At the PBEsol level, B2 HfCo [Pm-3m] (remark: not the ground state) shows a lattice parameter along the a axis of 3.105 Å. Experiment gives it a = 3.165 Å (primitive cubic, powder, mechanically alloyed).
According to PBEsol, Ge2BiSb3Te8 [P1] has a lattice parameter along the a axis of 4.303 Å, a b-axis length of 7.333 Å and a cell parameter along the c axis of 13.25 Å.
At the r2SCAN level, SrScSi4 [I-4m2] shows a lattice parameter along the a axis of 4.272 Å, a cell parameter along the c axis of 13.24 Å, a ρ_calc of 3.367 g/cm^3, an average nearest-neighbor distance of 2.535 Å and a shortest interatomic distance d_min of 2.216 Å.
At the PBEsol level, AlBN2 [Pmc2_1] shows a lattice parameter along the a axis of 2.817 Å, a b-axis length of 5.014 Å, a cell parameter along the c axis of 4.556 Å, a ρ_calc of 3.396 g/cm^3, an average nearest-neighbor distance of 1.657 Å and a shortest interatomic distance d_min of 1.555 Å.
At the PBE+D3(BJ) level, 1T-Nb2CS2 shows a lattice parameter along the a axis of 3.241 Å, a cell parameter along the c axis of 8.430 Å, a ρ_calc of 5.673 g/cm^3, an average nearest-neighbor distance of 2.324 Å and an average layer-to-layer distance of 8.430 Å. Experimentally, it has a = 3.269, c = 8.547 Å (diffraction).
According to r2SCAN, C-site P in Nb4WCN4 [P3m1] (1 of 4 replaced) has a lattice parameter along the a axis of 2.967 Å, a cell parameter along the c axis of 14.51 Å, a doped-site bond distance d_avg, averaged over the 6 nearest neighbours of 2.344 Å and a change in average atomic volume of 2.108 %.
At the PBE level, Zr substituting for Nb in TaNbCN [R3m] (1 in 7) shows a lattice parameter along the a axis of 3.160 Å, a cell parameter along the c axis of 15.56 Å, a doped-site bond distance d_avg, averaged over the 6 nearest neighbours of 2.278 Å and a change in average atomic volume of 0.750 %.
According to PBEsol, SiGeO4 [Cmmm] (under -2.25% of biaxial strain in the (001) plane ({001} on the underlying tetragonal axes)) has a lattice parameter along the a axis of 5.926 Å, a b-axis length of 5.991 Å and a cell parameter along the c axis of 2.824 Å.
At the rev-vdW-DF2 level, PbO-type FeTe shows a lattice parameter along the a axis of 3.618 Å, a cell parameter along the c axis of 6.457 Å, a ρ_calc of 7.207 g/cm^3, an average nearest-neighbor distance of 2.567 Å and an average layer-to-layer distance of 6.457 Å. Experiment gives it a = 3.822, c = 6.281 Å (tetragonal, polycrystal, 300 K, XRD Rietveld refinement) and a density of 6.8 g/cm³ (tetragonal, 298 K).
At the r2SCAN level, Ge-site As (next to 2 Ge and 2 Si) in ordered Si0.5Ge0.5 [I-4m2] (16.7% As doping) shows a lattice parameter along the a axis of 3.923 Å, a cell parameter along the c axis of 16.69 Å, a doped-site bond distance d_avg, averaged over the 4 nearest neighbours of 2.469 Å and a change in average atomic volume of 0.246 %.
At the PBEsol level, TaWGe2Si2 [Amm2] shows a lattice parameter along the a axis of 4.647 Å, a b-axis length of 4.649 Å and a cell parameter along the c axis of 8.143 Å.
According to PBEsol, S-site Se (site 1 of 2) in InGaS3 [R32] (1 of 18 replaced) has a lattice parameter along the a axis of 6.389 Å, a cell parameter along the c axis of 17.11 Å, a doped-site bond distance d_avg, averaged over the 4 nearest neighbours of 2.646 Å and a change in average atomic volume of 0.874 %.